{"compound": "Si3S7", "space_group": "P1", "method": "r2SCAN+rVV10", "V/N [Å^3/atom]": 25.2}
{"compound": "CoGa6O", "space_group": "P-4", "method": "r²SCAN", "net magnetic moment μ [μB per atom]": 0.00}
{"compound": "Co2Ni3", "space_group": "I4/mmm", "method": "r²SCAN", "spin-spiral stabilization energy relative to the most stable collinear configuration [meV per magnetic atom]": 0.0, "portion of the energy cost of twisting the magnetic order offset by frustrated couplings [%]": 0.00, "angle away from parallel or antiparallel alignment for the spiral's nearest rotating spins [degrees]": 0.00, "twist rate of the spin spiral [° per nm]": 0}
{"compound": "TiTeF8", "space_group": "Pca2_1", "method": "r2SCAN+rVV10", "V/N [Å^3/atom]": 14.6}
{"compound": "AlCr2V4N7", "space_group": "R-3m", "system": "no spin", "method": "r²SCAN", "V/N [Å^3/atom]": 8.3}
{"compound": "V9InSn2", "space_group": "P-3c1", "system": "(11-21) slab", "method": "GGA-PBEsol", "surface formation energy [J/m^2]": 2.20}
{"compound": "Mg3InN3", "space_group": "P6_3/mmc", "method": "r²SCAN", "V/N [Å^3/atom]": 12.5}
{"compound": "AgMo(PO4)F2", "space_group": "P2_1/c", "method": "r2SCAN+rVV10", "ΔEf [eV per atom]": -2.07}
{"compound": "BaAu2NbS4", "space_group": "P1", "method": "r²SCAN", "ΔEf [eV per atom]": -1.11}
{"compound": "Bi3Mn4O6(O2)4", "space_group": "P1", "method": "r2SCAN+U", "ΔEf [eV per atom]": -1.15}
{"compound": "HfTaN3", "space_group": "Pcca", "method": "r²SCAN", "V/N [Å^3/atom]": 12.1}
{"compound": "GaMo3N5", "space_group": "Cm", "method": "r²SCAN", "V/N [Å^3/atom]": 10.4}
{"compound": "NaFe3Pd2O9", "space_group": "R-3c", "method": "r2SCAN+U", "V/N [Å^3/atom]": 11.0}
{"compound": "LuScVFe3", "space_group": "R3m", "method": "r²SCAN", "bulk modulus B0 [GPa]": 96}
{"compound": "Ni2SiO5", "space_group": "P2_1/c", "method": "r2SCAN+U", "site magnetic moment (max.) [μ_B]": 1.51, "saturation magnetic polarisation Js [T]": 0.29, "magnitude of the spin polarization at the Fermi level [%]": 100, "energy by which FM order is favored over the best competing order [meV per magnetic atom]": 10}
{"compound": "MoCoPd3P5", "space_group": "P4/nmm", "method": "r2SCAN+rVV10", "net magnetic moment μ [μB per atom]": 0.00}
{"compound": "GeTa2Te6", "space_group": "P1", "method": "r2SCAN+rVV10", "V/N [Å^3/atom]": 28.5}
{"compound": "Ge2Te", "space_group": "Cmcm", "method": "r²SCAN", "V/N [Å^3/atom]": 28.7}
{"compound": "BiAuO2", "space_group": "C2/m", "method": "r²SCAN", "ΔEf [eV per atom]": -0.77}
{"compound": "Ni6CuGa", "space_group": "P4/mmm", "system": "(113) slab", "method": "r²SCAN", "surface formation energy [J/m^2]": 2.07}
{"compound": "Ba3Fe4Pd2As6", "space_group": "I4/mmm", "method": "r²SCAN", "net magnetic moment μ [μB per atom]": 0.00}
{"compound": "SrSnNbN3", "space_group": "Pna2_1", "method": "r²SCAN", "calculated density [g/cc]": 5.18, "E_compound − E_competing phases [meV per atom]": 105, "energy of cohesion [eV per atom]": 5.09}
{"compound": "TiCr3B8", "space_group": "R3m", "method": "r²SCAN", "site magnetic moment (max.) [μ_B]": 1.91, "saturation magnetic polarisation Js [T]": 0.00, "magnitude of the spin polarization at the Fermi level [%]": 0.00, "energy by which FM order is favored over the best competing order [meV per magnetic atom]": -16}
{"compound": "HBO2", "space_group": "P2_12_12_1", "method": "r²SCAN", "V/N [Å^3/atom]": 6.9, "lab value": "HBO2 (P21/c): volume 8.79 Å³/atom (183 K, diffraction)"}
{"compound": "Ni3VO5", "space_group": "P-1", "method": "r2SCAN+U", "calculated energy gap [eV]": 0.71}
{"compound": "YSnON", "space_group": "R3m", "method": "r2SCAN+rVV10", "bulk modulus B0 [GPa]": 49}
{"compound": "NiFeInO4", "space_group": "P2_1/m", "method": "r2SCAN+U", "bulk modulus B0 [GPa]": 170}
{"compound": "Sr3MnAsF5", "space_group": "R-3m", "method": "r2SCAN+U", "calculated minimum vertical gap between the valence and conduction bands [eV]": 1.58}
{"compound": "Al5B3C6", "space_group": "Cm", "system": "(20-1) slab", "method": "r²SCAN", "remark": "may be polar", "surface formation energy [J/m^2]": 1.34}
{"compound": "LiBi2", "space_group": "C2/m", "method": "r2SCAN+rVV10", "net magnetic moment μ [μB per atom]": 0.00}
{"compound": "ZnGaAlAs2Se", "space_group": "P3m1", "system": "light: 638, lifetime: 1, gap: HSE06, bands: semilocal", "method": "a photovoltaic cell's simulation (drift-diffusion, with HSE06's gap and AMSET on r2SCAN's bands)", "laser power converter efficiency at a wavelength of 638 nm [%]": 55.5, "open-circuit voltage under 638 nm laser illumination [V]": 1.33, "short-circuit current per unit incident power under 638 nm laser illumination [mA/W]": 495, "FF (laser, λ = 638 nm) [%]": 85}
{"compound": "Mn3Ga2Si4", "space_group": "Cmcm", "method": "r²SCAN", "calculated density [g/cc]": 5.94, "energy of cohesion [eV per atom]": 3.97, "DOS at the Fermi level [per eV per atom]": 0.25}